1. A-type Y<sub>2</sub>O<sub>3</sub> (P-3m1, no. 164): PBE elastic constant C33 170.9 GPa, elastic constant C44 77.19 GPa
2. CdZnSe2 (P3m1), on the lattice of CdZnS2: LDA calculated band gap 0.81 eV; vs experiment: unstrained CdZnSe2 (alloy, F-43m): band gap = 2.1 eV (experimental value quoted from Adachi's 2009 compilation)
3. Pt<sub>3</sub>SeS<sub>5</sub>, two-dimensional (2D) nanosheet, +2.25% biaxial strain in its plane: HSE06@PBE (remark: doubtful) electron affinity 4.57 eV
4. body-centered cubic Ni: PBEsol density of states within about 0.2 eV of the Fermi level 1.673 states/eV per atom, spin polarisation near the Fermi level -62.45 %, largest spin moment on one atom 0.551 μB, energy relative to the fcc structure 100.7 meV/atom; vs experiment: Ni (Fm-3m): ordered moment = 0.62 μB (for Ni, neutron scattering)
5. cubic HfO2 (Fm-3m): PET-MAD-S 1.6 (machine-learned potential) volume 10.8 Å³ per atom; vs experiment: volume = 11.15 Å³/atom (diffraction)
6. Sr<sub>2</sub>ZrFeO<sub>6</sub> (Fm-3m, no. 225), +1.6% uniaxial strain along [110], other dimensions held: PBEsol magnetic moment 0.20 μB per atom
7. PbO, two-dimensional (2D) nanosheet, +1.2% uniaxial strain in its plane, at right angles to a shortest lattice vector: PBE electron effective mass 0.43 electron masses
8. wurtzite AlAs (P63mc): SevenNet-0 (machine-learned potential) volume 23.6 Å³ per atom; vs experiment: AlAs (F-43m): volume = 22.67 Å³/atom (diffraction)